| formula | space group | system | method | remark | result | experimental value |
|---|---|---|---|---|---|---|
| AlGa<sub>4</sub>ScSb<sub>6</sub> | P3m1 | - | HSE06 | - | theoretical lowest direct bandgap 0.976 eV | - |
| BP | P4<sub>2</sub>/mnm | - | LDA | without LO-TO splitting | highest phonon wavenumber at q = 0 (without LO–TO splitting) 875 cm⁻¹ | BP (zinc blende, F-43m): highest zone-centre phonon = 794 cm⁻¹ (300 K, Raman scattering) |
| ZrRh2Ag | P4/mmm | - | vdW-DF-cx | - | mean atomic volume 16 Å³ per atom | - |
| Li<sub>2</sub>CsAsBr<sub>6</sub> | R-3 | - | PET-OMat-S (machine-learned potential) | without LO-TO splitting | highest phonon wavenumber at q = 0 (without LO–TO splitting) 269 cm⁻¹ | - |
| YSc2In3TeS5 | Cm | - | MACE-MPA-0 (machine-learned potential) | - | mean atomic volume 27 Å³ per atom | - |
| MnAgO<sub>2</sub> | C2/m | - | r2SCAN | not the ground state | unit-cell parameter a 5.573 Å; b lattice parameter 2.896 Å; unit-cell parameter c 6.344 Å; volumetric mass density 6.452 g/cm^3; average distance from each atom to its closest neighbor 1.971 Å; β angle of the conventional unit cell 101.7 deg | - |
| SnPb<sub>4</sub>STe<sub>4</sub> | R-3m | - | r2SCAN | - | formation energy -0.5 eV atom⁻¹ | - |
| MoSrF<sub>6</sub> | P312 | - | PBEsol+SOC | - | largest single-site spin moment (m<sub>max</sub>) 1.663 Bohr magnetons; maximum absolute m<sub>orb</sub> over all atomic sites 0.492 Bohr magnetons | - |
| LiO | P-62m | +3% uniaxial strain along [1-100] | rSCAN | - | theoretical lowest direct bandgap 3.383 eV | unstrained LiO (P63/mmc): optical gap = 3.0 eV (powder, 295 K, UV/Vis diffuse reflectance) |
| LuLaO<sub>3</sub> | P-6m2 | - | r2SCAN+D3(BJ) | - | formation energy -3.5 eV atom⁻¹ | - |
| Au<sub>2</sub>Co<sub>4</sub>MnMgN<sub>2</sub> | I4/mmm | - | r2SCAN | - | mean atomic volume 12 Å³ per atom | - |
| MnLiCsTe<sub>2</sub> | I-4m2 | -0.8% (001) biaxial strain | PBEsol | not the ground state | mean atomic volume 31 Å³ per atom | - |
| ordered GaSb<sub>0.4</sub>As<sub>0.6</sub> | Cm | - | r2SCAN | - | volumetric mass density 5.411 g/cm^3; average distance from each atom to its closest neighbor 2.491 Å; unit-cell parameter a 13.73 Å; b lattice parameter 4.146 Å; unit-cell parameter c 10.13 Å; β angle of the conventional unit cell 119.6 deg | - |
| Pb<sub>2</sub>Y | P2<sub>1</sub>/m | - | r2SCAN | - | unit-cell parameter a 4.501 Å; b lattice parameter 4.491 Å; unit-cell parameter c 8.769 Å; volumetric mass density 9.758 g/cm^3; average distance from each atom to its closest neighbor 3.186 Å; mean separation ⟨d⟩ between lead and its 2 closest neighbors 3.167 Å | - |
| ZnMgGeO<sub>4</sub> | Imma | - | r2SCAN | - | conduction-band effective mass 0.30 m0 | - |
| PbBeN<sub>2</sub> | I-42d | - | HSE06 | - | mean atomic volume 12 Å³ per atom | - |
| GaY | Cmcm | - | LDA | - | near-Fermi-level density of states (DOS, window half-width ≈ 0.2 eV) 0.865 states/eV per atom; average Fermi velocity 2.737 10⁵ m/s | - |
| ZnHf<sub>4</sub>O<sub>2</sub>S | P-6m2 | - | MACE-MPA-0 (machine-learned potential) | - | formation energy -1.5 eV atom⁻¹ | - |
| Te<sub>3</sub>SeO<sub>8</sub> | C2 | - | PBEsol | - | mean atomic volume 14 Å³ per atom | Te3SeO8 (P-1): volume = 14.64 Å³/atom (diffraction) |
| Au5Ag | Cmmm | +0.5% uniaxial strain along [010] | BEEF-vdW | - | near-Fermi-level density of states (DOS, window half-width ≈ 0.2 eV) 0.291 states/eV per atom; elastic strain energy 0.024 meV/atom; uniaxial stress (+ tensile, − compressive) 0.190 GPa | - |
| ordered In<sub>0.75</sub>Al<sub>0.25</sub>P | P3m1 | - | LDA | - | theoretical lowest direct bandgap 1.063 eV | In0.75Al0.25P (alloy, P63mc): band gap = 2.05 eV (nanostructure, 300 K, cathodoluminescence) |
| PtSe<sub>2</sub> | Fd-3m | constrained to the PtS<sub>2</sub> lattice | MVS | - | theoretical bandgap 0.7 eV | PtSe2 (1T, P-3m1): band gap = 0.62 eV (film, bilayer, scanning tunneling spectroscopy) |
| Hf<sub>4</sub>SrBa<sub>3</sub>O<sub>12</sub> | Amm2 | - | r2SCAN | - | lowest zone-center optical phonon frequency (negative if imaginary) 32.97 cm⁻¹; direction-averaged optical dielectric constant 4.274; polarization-averaged long-wavelength refractive index 2.067 | - |
| ordered WSi<sub>0.5</sub>Ge<sub>0.5</sub> | P2/m | - | HSE06 | - | formation energy 0.4 eV atom⁻¹ | - |
| K3RbCl4 | Cmmm | - | r2SCAN+D4 | - | mean atomic volume 32 Å³ per atom | - |
| ZnHg<sub>3</sub>CdS<sub>5</sub> | R3m | under 1 GPa pressure | r2SCAN+D3(BJ) | - | mean atomic volume 24 Å³ per atom | - |
| NbCrSr<sub>2</sub>O<sub>6</sub> | C2/m | - | HSE12 | not the ground state | lowest zone-center optical phonon frequency (negative if imaginary) 28.06 cm⁻¹ | - |
| Ag2Al2SSe3 | C2 | +3.6% uniaxial strain along [100] | PBEsol | doubtful | direction-averaged optical dielectric constant 7.116; polarization-averaged long-wavelength refractive index 2.668 | - |
| Hf<sub>2</sub>GeN | P6<sub>3</sub>/mmc | - | r2SCAN+SOC | - | formation energy -1.2 eV atom⁻¹ | - |
| ordered ZnTe<sub>0.25</sub>Se<sub>0.75</sub> | Cm | - | Stillinger-Weber (force field) | - | bulk elastic modulus 58 GPa | - |
| Cd<sub>3</sub>Mg<sub>2</sub>S<sub>4</sub>Se | R3m | - | PBEsol | - | formation energy -0.9 eV atom⁻¹ | - |
| MnVCaP<sub>2</sub> | I-4m2 | - | PBEsol | - | volumetric mass density 4.516 g/cm^3; average distance from each atom to its closest neighbor 2.460 Å; unit-cell parameter a 3.818 Å; unit-cell parameter c 10.49 Å; mean bond length between the V site and its 4 nearest neighbours 2.327 Å | - |